First-principles data

| Formula | Symmetry | Case | Method | Volume [Å³ per atom] | expt. |
|---|---|---|---|---|---|
| MgCd3Zn3O7 | Cm | +1.6% uniaxial strain along [001] | MACE-MPA-0 (machine-learned potential) | 14.2 | - |
| zinc blende ZnS | - | uniaxial strain ∥ [110]: -2.4% | SevenNet-l3i5 (machine-learned potential) | 20.0 | unstrained ZnS (F-43m): volume = 19.09 Å³/atom (diffraction) |